Simulation summary

Crystal; Space group; Case; Functional; Remark; Theoretical band gap [eV]; measured
Sb2MoO6; Aea2; -; HSE06; -; 2.82; -
Nb3Si5C8; P3m1; at 6 GPa; optPBE-vdW; -; 0.00; -
33R-SiC; R3m; +2.4% biaxial strain in the (10-10) plane; HSE06; -; 2.59; unstrained SiC (33R, R3m): band gap 3.0 eV (4.2 K)
TaTiSi; I4/mmm; -; PBEsol+DMFT; -; 0.00; -
Sc2Al3SiGe; P-1; +4.5% biaxial strain in the (001) plane, other dimensions held; HSE03; -; 0.00; -
Ag8Ta; I4/mmm; -; LAK; -; 0.00; -
AlSiSb; P3m1; (11-20) in-plane biaxial strain of -1.5%; HSE06; -; 0.51; -
Ni4Ag5; I4/mmm; on the lattice of Ni4Cu5; r2SCAN; -; 0.00; -
Sc2GeTe4; Fd-3m; -; PBE0; -; 1.44; -
MnCuNaSe2; Cm; -; HSE06; -; 1.77; -
SrGeSe2; Pmc21; on the lattice of SrSnSe2; HSE06; -; 1.44; -
GaAl2Fe9; C2/m; Immm ordered phase; PBEsol; -; 0.00; -
ErLuNi2Ga4; Amm2; -; HSE06; -; 0.00; -
Al2BNP2; Cm; lattice parameters set to Ga2BNP2 values; HSE06; -; 1.19; -
Pt3Ni4Cu; I4/mmm; at 15 GPa; HISS; -; 0.00; -
Pd10SeS7; P1; +1% uniaxial strain along [010]; HSE06; -; 0.00; -
CdHg3Te4; Pmn21; -2.25% biaxial strain in the (001) plane, other dimensions held; GAM; -; 0.00; -
antifluorite Mg2Si; -; -; AM05; doubtful: the gap is so narrow that the bands may be crossed or inverted; 0.11; band gap 0.77 eV (antifluorite, 0 K, indirect)
Ag2Mg3P2Se; P4/mmm; -; PBEsol; -; 0.00; -
TiHf4SSe9; P3m1; -; SG4; doubtful: the gap is so narrow that the bands may be crossed or inverted; 0.10; -
InRu4Nb3; R-3m; (0001) in-plane biaxial strain of +0.75%; HSE06; -; 0.00; -
ZnCu2Sr2O2Se2; I4/mmm; -; LDA; -; 0.99; band gap 2.16 eV (powder, diffuse reflectance)
CdMgSeTe; R3m; (10-10) in-plane biaxial strain of -1%; GLLB-SC; -; 2.20; -
FeMnK2C6N6; Fm-3m; -; HSE06; -; 4.52; -
AuMgSb; F-43m; (001) in-plane biaxial strain of -2%; HSEsol; -; 0.00; -
Zn2RbI5; C2; -; HSE06; -; 4.06; -
PtCoBa2N; P4/mmm; at p = 6 GPa; LDA; -; 0.00; -
K2BaMnV2O8; P-3m1; -2% biaxial strain in the (11-20) plane; r2SCAN; -; 2.01; -
ZnSnSSe; P3m1; (0001) in-plane biaxial strain of +1%; DD-RSH-CAM; -; 1.51; -
ordered Sn0.5Ge0.5; C2/m; (001) in-plane biaxial strain of +1.6%, no out-of-plane cell relaxation; EV93; -; 0.00; -
delafossite AgInO2; -; +2.25% [1-100]/[11-20] shear strain; SCAN; -; 0.62; AgInO2 (R-3m): optical gap 2.1 eV (from a Tauc plot, at an unstated temperature, by diffuse reflectance, on a powder)
C5FeO5; C2/c; at p = 2 GPa; HSE06+D3; -; 4.77; -